We ran optB88-vdW on potassium silicide (K4Si23) (space group Pm-3n) and found that its V/N is 20.5 Å³ per atom. In the lab, it shows a volume of 20.24 Å³/atom (diffraction). When szomolnokite (FeSO4·H2O) (space group C2/c) is calculated with r²SCAN, the local spin moment on Fe is 3.42 μB. We ran LDA on KTP-type thallium titanyl phosphate and found that its lattice parameter a is 12.765 Å, its unit cell dimension b is 6.394 Å and its lattice constant c is 10.476 Å. Experiment gives it a = 12.906, b = 6.468, c = 10.519 Å (293 K, diffraction, on the paper's own axes). We ran LAK on nickelous sulfate (NiSO4) (space group Cmcm) and found that its lattice parameter a is 5.181 Å, its unit cell dimension b is 7.889 Å and its lattice constant c is 6.395 Å. In the lab, NiSO4 (Cmcm) shows a = 5.155, b = 7.842, c = 6.338 Å (diffraction, on the paper's own axes). We ran HSE06, corrected for spin-orbit coupling on rock-salt HfN (space group Fm-3m) and found that its E_f is -1.75 eV/atom. Experimentally, HfN (Fm-3m) has a formation enthalpy of -369.2 kJ/mol (298.15 K). When barium thulium zinc oxide (BaTm2ZnO5) (space group Pnma) is calculated with r2SCAN0, the E_f is -3.27 eV/atom. When delta-aluminium oxide hydroxide (space group Pmn21) is calculated with r2SCAN+rVV10, the V/N is 7.0 Å³ per atom. As measured, it has a volume of 7.05 Å³/atom (diffraction). When half-Heusler TiNiSn (space group F-43m) is calculated with HSEsol, the V/N is 16.5 Å³ per atom. In the lab, TiNiSn (F-43m) shows a volume of 17.44 Å³/atom (diffraction). We ran G0W0 from r2SCAN, plus r2SCAN's shift by spin-orbit coupling on barium mercury sulfide (BaHgS2) (space group Pmc21) (r2SCAN+rVV10 optimized structure) and found that its calculated energy gap is 2.21 eV. When braunite Mn7SiO12 is calculated with revPBE (remark: in its own antiferromagnetic order), the net magnetic moment μ is 0.00 μ_B/atom. When NaYTe4O10 (space group P42/nbc) is calculated with r2SCANh, the V/N is 16.8 Å³ per atom. In experiments on NaYTe4O10 (P42/nbc), the volume is 16.82 Å³/atom (298 K, diffraction). When half-Heusler yttrium platinum antimonide is calculated with BLYP, the calculated energy gap is 0.00 eV. As measured, it has a band gap of 0.16 eV (high-temperature resistivity).